{"formula": "Ti3VS3Se5", "sg": "P3m1, No. 156", "xc": "rev-vdW-DF2", "electronic DOS in a window of about ±0.4 eV centered on the Fermi energy [states/eV per atom]": 0.496, "spin polarization P close to the Fermi level [%]": -10.24, "maximum local spin moment [Bohr magnetons]": 0.717}
{"formula": "YRu", "sg": "R-3m", "xc": "r²SCAN+D3(BJ)-ATM", "electronic DOS in a window of about ±0.2 eV centered on the Fermi energy [states/eV per atom]": 0.699, "average vF [10⁵ m/s]": 5.586, "energy relative to the CsCl-type phase [meV/atom]": 375.9}
{"formula": "Hf2Ta3Bi4", "sg": "Cm, No. 8", "xc": "r2SCAN meta-GGA", "theoretical density [g cm⁻³]": 13.62, "mean nearest-neighbour distance [Å]": 2.913, "a [Å]": 14.98, "b-axis lattice constant [Å]": 3.714, "unit-cell edge length c [Å]": 10.50, "conventional unit cell angle β [deg]": 133.6}
{"formula": "LaNiO3", "sg": "P4/mbm, No. 127", "xc": "PBEsol+DMFT", "largest long-lived d-shell local moment in the paramagnetic state [Bohr magnetons]": 0.538, "maximum instantaneous local moment of a d shell [Bohr magnetons]": 1.342, "ratio of the quasiparticle effective mass to the band mass": 2.634}
{"formula": "MnFeCo3Ni3", "sg": "Cmmm, No. 65", "xc": "vdW-DF2", "cell volume per atom [Å3/atom]": 12.0}
{"formula": "BaSrMg2Si2", "sg": "P4mm, No. 99", "case": "-2.4% uniaxial strain along [100]", "xc": "BEEF-vdW", "cell volume per atom [Å3/atom]": 26.9}
{"formula": "BiAlO3", "sg": "R-3c, No. 167", "xc": "RPA@r²SCAN", "ΔHf [eV atom⁻¹]": -2.30}
{"formula": "MoReIrGe", "sg": "F-43m, No. 216", "xc": "rSCAN", "electronic DOS in a window of about ±0.2 eV centered on the Fermi energy [states/eV per atom]": 1.019, "average vF [10⁵ m/s]": 2.854}
{"formula": "LaCdGa", "sg": "P6_3/mmc, No. 194", "xc": "OFR2", "electronic DOS in a window of about ±0.2 eV centered on the Fermi energy [states/eV per atom]": 0.630}
{"formula": "Co6N", "sg": "P-31m, No. 162", "xc": "DFT (PBEsol)", "ΔHf [eV atom⁻¹]": 0.02}
{"formula": "MgCoMn2B", "sg": "P4/mmm, No. 123", "xc": "DFT (PBEsol)", "ΔHf [eV atom⁻¹]": 0.04}
{"formula": "chalcopyrite CuGaS2", "lab value": "hole mass 0.69 m_e (single crystal, Hall-effect analysis)", "xc": "DFT (PBEsol)", "hole eff. mass (directional harmonic avg.) [m₀]": 0.346}
{"formula": "ilmenite-type ZnTiO3", "sg": "R-3, No. 148", "xc": "HSE06 hybrid DFT", "cell volume per atom [Å3/atom]": 10.4}
{"formula": "Li2PbO3", "sg": "Cmc2_1, No. 36", "case": "on the lattice of Li2GeO3", "xc": "DFT (PBEsol)", "computed minimum direct energy gap [eV]": 0.964}
{"formula": "TiFe2Sn", "sg": "P4/mmm, No. 123", "xc": "DFT (PBEsol)", "ΔHf [eV atom⁻¹]": -0.28}
{"formula": "K2CuAuI6", "sg": "I4/mmm, No. 139", "xc": "EV93", "remark": "doubtful: the result may have an error that comes from the set-up or the analysis", "R at 589 nm [%]": 13.68}